formula; space group; system; functional; remark; result; expt.
grattarolaite (Fe3PO7); -; under biaxial strain of -2.4% in the (0001) plane; DFT-PBE; "not the ground state; doubtful"; electron effective mass m* 4.63 m0; -
α-Pt2Si; -; -; DFT (LDA); -; "mean density of states in a window of roughly ±0.2 eV centred on EF 0.243 states/eV per atom; avg. Fermi velocity vF 10.66 10⁵ m/s"; -
CrTaO4; I41md, tetragonal; under biaxial strain of +0.8% in the (110) plane; DFT-PBEsol; -; "harmonic average of the effective mass of holes over crystal directions 1.843 m0; highest spin moment of any atom 2.751 μB; energy relative to the unstrained structure 1.122 meV/atom; mean in-plane stress σ∥ (positive = tensile) 2.279 GPa"; -
TaNbO5; P2/m; -; GLLB-SC; doubtful; harmonic average of the effective mass of holes over crystal directions 5.969 m0; -
Na7LiB4O10; P1; +2% biaxial strain in the (001) plane; DFT-PBE; -; electron effective mass m* 0.54 m0; -
Ta2NbWAl12; Pmmm, orthorhombic; under 5 GPa pressure; DFT-PBEsol; -; mean density of states in a window of roughly ±0.4 eV centred on EF 0.229 states/eV per atom; -
In2GeSiO7; Cm, monoclinic; +1.5% uniaxial deformation along [100]; PBE+D3(BJ); doubtful; harmonic average of the effective mass of holes over crystal directions 2.331 m0; -
SnSi4C5; I-4m2; at 10 GPa; DFT-PBEsol; -; atomic volume 11 Å³/atom; -
W2SeTe3; P3m1; at 6 GPa; DFT-HSE06; -; theoretical VBM–CBM gap 0.7 eV; -
B2 MnAu; -; -; PET-OMat-S (machine-learned potential); -; E_f 0.0 eV/atom; -
NaBi2; Fd-3m, cubic; -; PBE+SOC; doubtful; mean density of states in a window of roughly ±0.2 eV centred on EF 0.529 states/eV per atom; -
GaAl2N3; P3m1, trigonal; -; GLLB-SC; -; electron effective mass m* 0.30 m0; -
TaTiN2; Imm2, orthorhombic; under biaxial strain of +2% in the (010) plane; DFT-PBE; -; atomic volume 11 Å³/atom; -
TaMo3As4; Pmm2, orthorhombic; -; DFT-PBE; -; theoretical VBM–CBM gap 0.0 eV; -
PbSnO3; P4mm, tetragonal; lattice fixed to that of PbTiO3; DFT-HSE06; -; theoretical VBM–CBM gap 3.3 eV; unstrained PbSnO3 (Fd-3m): band gap = 2.8 eV (powder, UV-vis diffuse reflectance)
PbZrO2Se; P4/mmm, tetragonal; under 7.5 GPa pressure; MACE-MPA-0 (machine-learned potential); -; frequency of the lowest Γ-point optical mode (negative values denote imaginary frequencies) -177.7 cm^-1; -